## cubic perovskite KNbO3
PBEsol results
lowest optical phonon at the zone centre (negative if imaginary): -195.2 cm⁻¹
mean electronic relative permittivity: 6.532
long-wavelength refractive index (mean over directions): 2.556
birefringence (extraordinary less ordinary index): 0.000
observed: electronic permittivity 4.69; KNbO3 (Amm2): refractive index 2.33 (at 633 nm); KNbO3 (orthorhombic, Amm2): size of the birefringence 0.1789 (single crystal, at 532 nm)

## WMoS4 (P-6m2)
r²SCAN+rVV10 results
lowest optical phonon at the zone centre (negative if imaginary): 27.81 cm⁻¹

## WO3 (Pm-3m), -3% uniaxial strain along [110], other dimensions held
r2SCAN results
lowest optical phonon at the zone centre (negative if imaginary): -301.5 cm⁻¹

## Sc2SeTe2, sheet
PET-MAD-S 1.6 (machine-learned potential) results
lowest optical phonon at the zone centre (negative if imaginary): 51.68 cm⁻¹

## Co7Ru (#229)
SevenNet-l3i5 (machine-learned potential) results
lowest optical phonon at the zone centre (negative if imaginary): -97.92 cm⁻¹

## PtGe2 (#64)
LDA results
lowest optical phonon at the zone centre (negative if imaginary): 60.61 cm⁻¹

## MoSe2, sheet
optB86b-vdW results
lowest optical phonon at the zone centre (negative if imaginary): 164.1 cm⁻¹

## ScBN2 (P3m1)
PBE results
lowest optical phonon at the zone centre (negative if imaginary): 29.50 cm⁻¹
mean electronic relative permittivity: 7.616